First-principles data

crystal & space group & case & method & remark & result & experiment \\
\hline
O5V2 & Pmm2, No. 25 & lattice fixed to that of Ta2O5 & DFT-PBE & - & D(E) averaged from about 0.4 eV below to about 0.4 eV above E_F 0.250 states/eV per atom; highest spin magnetic moment among all atomic sites 0.116 μB & - \\
CoNiSi4 & R-3m, No. 166 & (0001) plane strained biaxially by -2.4% & DFT-PBE & - & D(E) averaged from about 0.4 eV below to about 0.4 eV above E_F 0.210 states/eV per atom; energy relative to the unstrained structure 15.85 meV/atom; average in-plane stress (tensile positive) -8.157 GPa & - \\
LuBi2 & Cmce & - & revPBE & - & D(E) averaged from about 0.4 eV below to about 0.4 eV above E_F 0.404 states/eV per atom & - \\
Ca2O4Ru & Cmce, No. 64 & (001)-plane biaxial strain: +2%, cell clamped out of plane & DFT-PBEsol & - & D(E) averaged from about 0.4 eV below to about 0.4 eV above E_F 0.412 states/eV per atom; spin polarisation of the electronic states near the Fermi level -14.02 %; highest spin magnetic moment among all atomic sites 0.907 μB & unstrained Ca2O4Ru (S-Pbca (insulating)): ordered moment 1.3 μB (for Ru, neutron powder diffraction) \\
In4B4As3Bi5 & Pmm2 & - & DFT-PBEsol & - & D(E) averaged from about 0.4 eV below to about 0.4 eV above E_F 0.377 states/eV per atom & - \\
Hf3Nb3Al2C4 & P-3m1 & -0.75% uniaxial strain along [0001] & DFT-PBE & - & D(E) averaged from about 0.4 eV below to about 0.4 eV above E_F 0.320 states/eV per atom; energy relative to the unstrained structure 0.787 meV/atom; σ_uniaxial (tensile > 0) -1.974 GPa & - \\
Ge2Sc2Te5 & P3m1, No. 156 & - & rev-vdW-DF2 & - & D(E) averaged from about 0.4 eV below to about 0.4 eV above E_F 0.221 states/eV per atom; energy relative to the P-3m1 ordering with 29% unlike pairs -9.674 meV/atom & - \\
LaSr & Cmmm, No. 65 & lattice fixed to that of SrEu & PBEsol+U & doubtful & D(E) averaged from about 0.4 eV below to about 0.4 eV above E_F 1.930 states/eV per atom & - \\